Computed values

Calculations on rock-salt strontium sulphide (+4.5% (111) biaxial strain) with LDA yield a theoretical smallest direct gap of 2.553 eV. Measurements on unstrained SrS (NaCl structure, Fm-3m) find a smallest direct gap of 4.83 eV (2 K, at X).
With r²SCAN, we obtain for Sr5Pb3 (I4/mmm) (remark: doubtful) a near-Fermi-level density of states (DOS, window half-width ≈ 0.4 eV) of 0.549 states/eV per atom.
With LDA, we obtain for wurtzite AlN (P63mc) a volume per atom of 10 Å³ per atom. Measurements on AlN (P63mc) find a volume of 10.43 Å³/atom (diffraction).
With r²SCAN, we obtain for IrAgNiAl3 (P4mm) a volume per atom of 14 Å³ per atom.
Calculations on Si1 Sn1 (#187) with PBEsol yield a volume per atom of 27 Å³ per atom.
With PBEsol on HSE06 bands + spin-orbit coupling, we obtain for GeSiC2 (R3m) (remark: doubtful) an isotropically averaged electron mobility μ_e at room temperature of 808.9 cm²/Vs, a mobility of electrons within the basal plane at room temperature of 711.8 cm²/Vs, an electron mobility along the c axis at room temperature of 1003 cm²/Vs, an average electron mobility in the strained plane at room temperature of 711.8 cm²/Vs, a μ_n (300 K, normal to strain plane) of 1003 cm²/Vs and a hole mobility at room temperature averaged over x, y and z of 316.4 cm²/Vs.
Calculations on SrMgSi (P-6m2) (on the lattice of SrAlSi) with PBEsol yield a near-Fermi-level density of states (DOS, window half-width ≈ 0.2 eV) of 0.415 states/eV per atom, a Fermi velocity averaged over the Fermi surface of 3.177 10⁵ m/s, an isotropically averaged Drude plasma energy of 2.233 eV, an ab-plane unscreened plasma frequency of 2.469 eV, an ω_p ∥ c of 1.667 eV and a (ρλ)_avg over directions of 36.47 10⁻¹⁶ Ω m².
With PET-OMAD-S (machine-learned potential), we obtain for cubic perovskite CsCaF3 (Pm-3m) a B_0 of 53 GPa. As measured, it has a bulk modulus of 50.9 GPa (from measured elastic constants).